DFT results

GGA-PBEsol gives tetragonal AlInMnNi in P4/mmm, #123 (under biaxial strain of +2% in the (001) plane) a density of states within about 0.2 eV of the Fermi level of 0.570 states/eV per atom, a spin polarisation near the Fermi level of -1.48 %, a largest spin moment on one atom of 2.537 μB, an energy relative to the unstrained cell of 4.439 meV/atom and a mean in-plane stress, positive in tension of 2.668 GPa.

PBE+D3(BJ) gives W3MoS8 in P-6m2 a lattice constant a of 3.152 Å, a lattice constant c of 24.23 Å, a density of 7.199 g/cm³, a mean distance to the nearest neighbour of 2.405 Å, a shortest distance from S to its first shell of neighbours of 2.399 Å and a longest distance from S to its first shell of neighbours of 2.407 Å.

AM05 predicts that rhombohedral AgNa3O2 in R-3m, #166 (remark: doubtful) has a hole mass (harmonic mean over directions) of 2.886 m_e.

PET-OMat-S (machine-learned potential) predicts that SnGe2Si5 in P3m1 (+1.6% biaxial strain in the (0001) plane, other dimensions held) has an energy relative to the unstrained cell of 6.005 meV/atom and a mean in-plane stress, positive in tension of 2.501 GPa.

r²SCAN gives cubic ZrAs (zirconium monoarsenide) in F-43m, #216 (remark: doubtful: it includes the strain energy of another functional's geometry) an energy relative to the P63/mmc structure of 688.7 meV/atom.

GGA-PBE predicts that hexagonal MgO3Zn2 in P63mc, #186 (under biaxial strain of +2% in the (10-10) plane) has a lattice constant c of 16.05 Å, a density of 4.471 g/cm³, a mean distance to the nearest neighbour of 2.008 Å, a shortest distance from Mg to its first shell of neighbours of 1.991 Å, a longest distance from Mg to its first shell of neighbours of 2.019 Å and a strain normal to the (10-10) plane of -1.972 %.

GFN1-xTB (tight binding) predicts that trigonal As5Ga6P in P3m1, #156 has an elastic constant C44 of 26.02 GPa, a Poisson's ratio (Hill average) of 0.288, a Vickers hardness (empirical estimate) of 4.322 GPa, a longitudinal speed of sound in a polycrystal of 4.482 km/s, a transverse speed of sound in a polycrystal of 2.445 km/s and an elastic Debye temperature of 282.2 K.

GGA-PBE gives InB2N3 in Cmc21 (remark: doubtful: it includes the strain energy of another functional's geometry) a formation energy of -0.46 eV/atom.

MACE-MPA-0 (machine-learned potential) predicts that a sheet of In4TeSSe2 (remark: without LO-TO splitting) has a highest zone-center phonon of 245 cm-1.

r²SCAN predicts that tetragonal Hf2O6Zr in I4/mmm, #139 (pressure: 12 GPa) has a lattice constant a of 3.525 Å, a lattice constant c of 14.96 Å, a density of 9.726 g/cm³, a mean distance to the nearest neighbour of 2.155 Å, a shortest distance from O to its first shell of neighbours of 2.153 Å and a longest distance from O to its first shell of neighbours of 2.168 Å.

GFN1-xTB (tight binding) gives rhombohedral GeN8PbSi4 in R3m, #160 (remark: without LO-TO splitting) a highest zone-center phonon of 711 cm-1.

DFT-LDA gives cubic CoNiSi in F-43m, #216 (lattice parameters set to PtNiSi values) a magnetic moment of 0.45 μB/atom.

GGA-PBEsol gives Mn5FeSi2 in Amm2 (remark: doubtful: it relaxed to a cell whose proportions differ from the given one's by over 8%) a density of states within about 0.2 eV of the Fermi level of 1.060 states/eV per atom, a spin polarisation near the Fermi level of 21.44 % and a largest spin moment on one atom of 1.517 μB.

GGA-PBEsol predicts that orthorhombic Fe2MnNi5Pt4 in Pmmm, #47 has a magnetic moment of 1.18 μB/atom.

DFT-LDA predicts that SnPtS4 in C2/m (remark: doubtful: it includes the strain energy of another functional's geometry) has a formation energy of -0.54 eV/atom.

PBEsol+U gives HfZr2SnO8 in Pmm2 an electron effective mass of 0.45 m_e.

r²SCAN predicts that TlGaF4 in I-4m2 has a lowest optical phonon at the zone centre (negative if imaginary) of -44.01 cm⁻¹, a mean electronic relative permittivity of 2.528, a long-wavelength refractive index (mean over directions) of 1.590 and a birefringence (extraordinary less ordinary index) of 0.044.

GGA-PBEsol predicts that rhombohedral C2TiZr in R-3m, #166 has a density of 5.971 g/cm³, a mean distance to the nearest neighbour of 2.223 Å, a lattice constant a of 3.184 Å, a lattice constant c of 15.50 Å and a mean distance from the Ti site to its 6 nearest neighbours of 2.199 Å.

GGA-PBE gives O3-type NaCrS2 in R-3m a largest spin moment on one atom of 2.930 μB. Measurements on NaCrS2 (R-3m) find an ordered moment of 3 μB (O3-type layered, rhombohedral, for Cr, quoted experimental value).

DFT-LDA predicts that orthorhombic S8TaW3 in Imm2, #44 (remark: doubtful) has a density of states within about 0.4 eV of the Fermi level of 0.216 states/eV per atom.

DFT-LDA gives rhombohedral Br3Ni in R-3, #148 a magnetic moment of 0.25 μB/atom.

PET-OMat-S (machine-learned potential) predicts that half-Heusler FeSbV has a bulk modulus of 150 GPa.

GGA-PBEsol predicts that SrMnTiSe4 in Imma (+3% biaxial strain in the (001) plane) has a density of states within about 0.4 eV of the Fermi level of 0.290 states/eV per atom, a spin polarisation near the Fermi level of 56.09 %, a largest spin moment on one atom of 4.096 μB, an energy relative to the unstrained cell of 9.580 meV/atom and a mean in-plane stress, positive in tension of 2.012 GPa.

MACE-MPA-0 (machine-learned potential) gives Y4InN5 in R-3m a volume of 14.5 Å³/atom.